HSE06 predicts that Cu₃V (Fm-3m, No. 225) has an energy of formation of 0.27 eV/atom.
rev-vdW-DF2 predicts that V₂TaS₃Se₃ (Cm, No. 8) (at the lattice parameters of TaMo₂S₃Se₃) has a density of states within about 0.2 eV of the Fermi level of 0.553 states/eV per atom, a spin polarisation near the Fermi level of -21.66 % and a largest spin moment on one atom of 0.927 μB.
OFR2 gives AlLaO (P4/nmm, No. 129) (biaxial ε_∥ = +2%, (001) plane) a density of states within about 0.2 eV of the Fermi level of 0.534 states/eV per atom, an energy relative to the unstrained cell of 5.443 meV/atom and a mean in-plane stress, positive in tension of 2.185 GPa.
GW (G0W0 from r2SCAN) predicts that K8NaLi3As4 (Imm2) has a calculated band gap of 1.09 eV.
TM gives TiCrMo₂N₄ (P-3m1, No. 164) a calculated band gap of 0.00 eV.
rev-vdW-DF2 predicts that C₄H₅BrIN₃ (P-1, No. 2) has a volume of 13.7 Å³/atom.
PBEsol+D3(BJ) predicts that C₃₆H₃₀N₄ (P-1, No. 2) has a volume of 9.1 Å³/atom. In the lab, it shows a volume of 10.29 Å³/atom (296 K, diffraction).
PET-OMAD-S (machine-learned potential) predicts that Ru₂SiGe (P3m1, No. 156) has an energy of formation of -0.51 eV/atom.